| Crystal | Symmetry | System | Functional | Calculated band gap [eV] | experiment |
|---|---|---|---|---|---|
| Mg3NSb | Pm-3m | - | HSE06 | 1.40 | Mg3NSb (Pm-3m): smallest direct gap 1.3 eV (film, 295 K, optical absorption onset) |
| Cs4Sr4AsPBi2 | I4mm | - | HSE06 | 1.49 | - |
| Cu2Mg3Si2Zn | P3m1 | same cell size and shape as Mg3Ir2ZnSi2 | HSE06 | 0.00 | - |
| AgBaZn2 | R-3m | - | HISS+SOC | 0.00 | - |
| Al4S3Se3 | P1 | - | PBEsol | 2.05 | - |
| AsBa4BrClRh | P2/m | +1% [010] uniaxial strain | HSE06 | 1.21 | - |
| F5KLiORbTi | Imm2 | - | v2-sregTM | 4.30 | - |
| K2PRbS4 | I-42m | - | DD-RSH-CAM | 5.34 | - |